Simulation summary

SrTl2Br4 (C2/m, No. 12) | r²SCAN+rVV10 | calculated minimum direct energy gap 3.55 eV | calculated band gap with SOC 3.26 eV
Bi2Pt7CaP2 (I4/mmm, No. 139) | r2SCAN meta-GGA | CIELAB lightness 82 | colour parameter a* -1 | color parameter b* 1 | C* (CIELAB color) 1
IrRbCs2Br6 (Fm-3m, No. 225) | r²SCAN+rVV10 | Br NQR frequency ν_NQR (highest line) 144 MHz
Zr2PuLi2S6 (C2/m, No. 12) | r2SCAN meta-GGA | density of states at the Fermi level with spin-orbit coupling 0.34 per eV per atom
lead titanate (C2/m, No. 12) | r²SCAN+rVV10 | in-plane conduction-band effective mass 4.8 m_0 | conduction-band density-of-states effective mass 11 m_0 | 300 K effective density of conduction-band states N_C 9.7e+20 per cm³ | energy separation to the next conduction band 0.04 eV | m_h* 2.8 m_0 | in-plane hole effective mass 2.3 m_0
NiBiSr2O6 (I4/m, No. 87) | r²SCAN+U | shear modulus μ 57.4 GPa | modulus of elasticity 150 GPa | Poisson's ratio σ 0.31 | density 6.94 g/cm^3 | B 130 GPa | universal anisotropic index 0.35
Zr2HfCa3As6 (C2/m, No. 12) | r2SCAN meta-GGA | Ca 3d projected DOS at the Fermi level (states/eV per Ca atom) 0.074 | Hf 5d projected DOS at the Fermi level (states/eV per Hf atom) 0.15 | Zr 4d projected DOS at the Fermi level (states/eV per Zr atom) 0.20 | As 4s projected DOS at the Fermi level (states/eV per As atom) 0.001 | As 4p projected DOS at the Fermi level (states/eV per As atom) 0.093
Ga3NiY (I-4m2, No. 119) | r2SCAN meta-GGA | interband contribution to ε_2 at 3 eV 16 | interband contribution to ε_2 at 5 eV 12
RbClF4 (I4/mcm, No. 140) | r²SCAN shifted to the HSE06 gap | refractive index perpendicular to the c axis at 589 nm 1.55 | n_c(589 nm) 1.73
GaIn3F6 (Fmmm, No. 69) | r2SCAN meta-GGA | splitting of the top two valence bands 0.14 eV
YB2C2 (I4/mcm, No. 140) | r2SCAN meta-GGA | bulk modulus 183 GPa; vs experiment: YB2C2 (P4/mbm): bulk modulus = 116 GPa (polycrystal)
CsCuS (Pnma) | r²SCAN+rVV10 shifted to the HSE06 gap | calculated offset of the absorption onset above the band gap 0.00 eV | direct-transition absorption onset at α = 10 × 10⁴ cm⁻¹ 2.94 eV | coefficient of direct absorption for 589 nm light 0.00 per μm | ideal solar cell efficiency η (thickness L = 0.5 μm, direct absorption) 11.6 %
RhSr2N (P4/mmm, No. 123) | r²SCAN+rVV10 | formation energy -0.56 eV/atom
YGeSe (I4/mmm, No. 139) | r2SCAN meta-GGA | absorption cross section per particle volume (C_abs/V) for a small sphere immersed in water, 400 to 700 nm 23 μm²/μm³ | absorption cross section per particle volume (C_abs/V) for a small sphere immersed in water, 700 to 1350 nm 5.0 μm²/μm³
ZnYSi (P6_3/mmc, No. 194) | r2SCAN meta-GGA | interband contribution to ε_2 at 3 eV 11 | interband contribution to ε_2 at 5 eV 10
Cd2TeSe (P-4m2) | GW (G0W0@r²SCAN) | calculated bandgap energy 1.59 eV